DFT results

monoclinic Ag4VMn3O8 (No. 10)
functional: PBE+U
largest local magnetic moment (spin contribution): 3.960 μB

Sc2PbSnO6 (R3)
functional: MACE-MPA-0 (machine-learned potential)
V/N: 13.5 Å3/atom

orthorhombic CrSb2 (No. 58)
functional: LDA
density of states N(E) averaged over approximately E_F ± 0.2 eV: 0.590 states/eV per atom
spin polarisation near the Fermi level: -94.27 %
largest local magnetic moment (spin contribution): 1.913 μB
experiment: ordered moment 1.9 μB (orthorhombic marcasite, for Cr, neutron diffraction)

D022 MoAl3
functional: revPBE
density of states N(E) averaged over approximately E_F ± 0.2 eV: 0.746 states/eV per atom
Fermi-surface average of v_F: 3.199 10⁵ m/s